r2SCAN gives a two-dimensional crystal of ordered WS1.5Se0.5 an electron affinity (EA) of 3.88 eV.
HSE06@PBE gives monoclinic ordered Sn0.5Ge0.5Te (No. 8) (-1.5% biaxial strain in the (100) plane) (remark: doubtful: the step to a band edge, which was taken from another method's bands, may not hold here) a calculated electronic band gap of 0.35 eV.
CHGNet 0.3.0 (machine-learned potential) gives cubic MgGe2TeO6 (No. 225) an average volume per atom of 12.0 Å^3/atom.
PET-MAD-S 1.6 (machine-learned potential) predicts that galena (PbS) (Fm-3m) (+3.6% uniaxial strain along [111]) has an average volume per atom of 27.0 Å^3/atom. When unstrained PbS (Fm-3m) is measured, the volume is 26.06 Å³/atom (250 K, diffraction).
r2SCAN predicts that MgMnO2 (C2/m) has a largest local magnetic moment (spin contribution) of 4.483 Bohr magnetons.
PBEsol predicts that rutile GeO2 (No. 136) (+3.38% shear strain between [110] and [001]) has a mean nearest-neighbor separation of 1.873 Å, a minimum distance from Ge to its nearest neighbors of 1.861 Å and a longest Ge bond length in the first coordination shell of 1.918 Å.
WC predicts that monoclinic NiPtFe2 (No. 10) (+3% uniaxial strain along [010], other dimensions held) has a net spin moment of 1.67 μB/atom.
r2SCAN predicts that BaZnF4 (Cmc21) (+0.5% uniaxial strain along [100]) has an ε(0) of 12.2.